Q: What does r²SCAN give for GaAl2C [P3m1, no. 156]?
A: The calculated band gap is 0.00 eV.

Task: estimate the r²SCAN result for CsRu2P2 [I4/mmm, no. 139].
Answer: calculated band gap 0.00 eV

Task: estimate the vdW-DF-cx result for In2Sn2Te3 [R-3m, no. 166].
Answer: calculated band gap 0.00 eV

Q: What does HSE give for BaMgAsH [P4/nmm, no. 129]?
A: The calculated band gap is 2.00 eV.

Q: What does HSE give for (NO)(BF4) [Pnma]?
A: The calculated band gap is 5.22 eV.

Task: estimate the r²SCAN+rVV10 result for BeWN2 [P63mc, no. 186].
Answer: calculated band gap 1.36 eV

Q: What does r²SCAN give for LaFe3IrSb12 [R-3, no. 148]?
A: The calculated band gap is 0.74 eV.

Task: estimate the HSE result for MgSnF6 [R-3, no. 148].
Answer: calculated band gap 7.80 eV

Task: estimate the G0W0 with spin-orbit coupling result for Mg2SnO4 [Cmmm, no. 65].
Answer: calculated band gap 5.77 eV

Task: estimate the HSE result for CsFeAlH6 [C2/m].
Answer: calculated band gap 3.84 eV

Q: What does HSE give for CuGe3N4 [Aea2]?
A: The calculated band gap is 1.69 eV.

Q: What does HSE give for Rb2SiO3 [P63/m, no. 176]?
A: The calculated band gap is 3.60 eV.

Task: estimate the HSE result for Ba2AuP [Fm-3m, no. 225].
Answer: calculated band gap 1.03 eV

Task: estimate the G0W0 with spin-orbit coupling result for BaHg2As2 [I41/amd, no. 141].
Answer: calculated band gap 1.32 eV

Q: What does HSE give for Li3Cu3As2S8 [P-4, no. 81]?
A: The calculated band gap is 1.65 eV.

Task: estimate the r²SCAN+rVV10 result for Pt2Sn2TeS [P21, no. 4].
Answer: calculated band gap 0.22 eV

Task: estimate the HSE result for Be6SiO8 [Pmn21, no. 31].
Answer: calculated band gap 8.49 eV

Q: What does HSE give for AgCuSb2Se4 [P21/c]?
A: The calculated band gap is 1.36 eV.

Task: estimate the r²SCAN result for CaMg4PdCd [Cmcm, no. 63].
Answer: calculated band gap 0.00 eV

Q: What does PBE0 give for Ba9Si12O15(CN2)6N8 [P1, no. 1]?
A: The calculated band gap is 5.66 eV.

Task: estimate the HSE result for AgScO2 [P63/mmc].
Answer: calculated band gap 3.58 eV
When AgScO2 (R-3m) is measured, the optical gap is 3.8 eV (powder, diffuse reflectance).

Q: What does HSE give for GaAsO4 [I41md, no. 109]?
A: The calculated band gap is 2.39 eV.

Q: What does r²SCAN+rVV10 give for SrAlH5 [P212121, no. 19]?
A: The calculated band gap is 4.10 eV.

Q: What does HSE give for ZnSnO2F2 [Pmmm]?
A: The calculated band gap is 3.09 eV.

Task: estimate the HSE result for Ga2Te5 [P4/mcc, no. 124].
Answer: calculated band gap 0.00 eV
When Ga2Te5 (I4/m) is measured, the smallest direct gap is 1.36 eV (film, optical absorption corrected for scattering).

Q: What does HSE give for K2CaSi4 [Pmmn, no. 59]?
A: The calculated band gap is 2.00 eV.

Q: What does HSE give for Ca3Zr2O7 [Cmcm, no. 63]?
A: The calculated band gap is 5.05 eV.

Q: What does r²SCAN give for Ca2Al3Hf18N23 [R3m]?
A: The calculated band gap is 0.00 eV.

Q: What does r²SCAN+rVV10 give for W2TeSeS2 [Cm, no. 8]?
A: The calculated band gap is 1.02 eV.

Task: estimate the TASK result for 2H-MoSe2.
Answer: calculated band gap 1.19 eV
As measured, MoSe2 (P63/mmc) has a band gap of 1.11 eV.

Task: estimate the HSE result for Zn2InGaAs2S2 [Pm].
Answer: calculated band gap 1.32 eV

Q: What does HSE give for Ag3VTe4 [P-43m, no. 215]?
A: The calculated band gap is 1.19 eV.